Within LAK, hafnium titanate (HfTiO₄) (No. 7) is found to have a theoretical band gap of 3.8 eV. Measurements on HfTiO4 (orthorhombic, Pbcn) find an optical gap of 3.42 eV (nanostructure, nanocrystalline sputtered film, allowed indirect transition, optical transmission). SiGe (001) (No. 15) (hydrogen-terminated film, 11.1 Å thick) was studied in AM05, where its theoretical band gap equals 1.2 eV. As measured, Si0.5Ge0.5 (alloy, amorphous) has an optical gap of 1.43 eV (film, hydrogenated a-Si,Ge:H, about 50 at.% Ge, magnetron sputtered, Tauc plot). Within vdW-DF, Y₂ScIn₃Al₂N₈ (No. 6) is found to have a theoretical band gap of 1.5 eV. Within HSE06@PBE, the (010) surface of Pb6S5Se (C2/m) (12.6 Å film) is found to have a theoretical band gap of 1.4 eV. Ca₂Zn₂S₃Se (112̄0) (No. 156) (film 10.4 angstroms in thickness) was studied in r²SCAN, where its theoretical band gap equals 2.7 eV. A two-dimensional structure of copper indium telluride (CuInTe₂) (No. 115) (5-layer) was studied in PBEsol+D3(BJ) (remark: doubtful: the gap is so narrow that the bands may be crossed or inverted), where its theoretical band gap equals 0.1 eV. As measured, bulk CuInTe2 (I-42d) has a band gap of 0.95 eV. Within r²SCAN, MnCoP (010) (No. 62) (film 3.4 angstroms in thickness) is found to have a theoretical band gap of 0.0 eV. A sheet of Bi2S3 (R-3m) (3 layers) was studied in r²SCAN+D3(BJ), where its theoretical band gap equals 1.1 eV. As measured, bulk Bi2S3 (Pnma) has a band gap of 1.3 eV (298 K). Within HSE03, a thin film exposing the (0001) face of lithium bismuthide (Li₃Bi) (thickness ~8 Å, K replacing the outermost Li atoms) is found to have a theoretical band gap of 0.0 eV. The (100) surface of In3P2Sb (I-4m2) (4.3 Å film) was studied in HSE, where its theoretical band gap equals 1.8 eV. Within optB88-vdW, FePt₂Ni (110) (No. 47) (film 6.5 angstroms in thickness) is found to have a theoretical band gap of 0.0 eV. boron phosphide (BP) (No. 166) was studied in HSE, where its theoretical band gap equals 1.5 eV. As measured, BP (F-43m) has a band gap of 2.2 eV (powder, optical spectroscopy).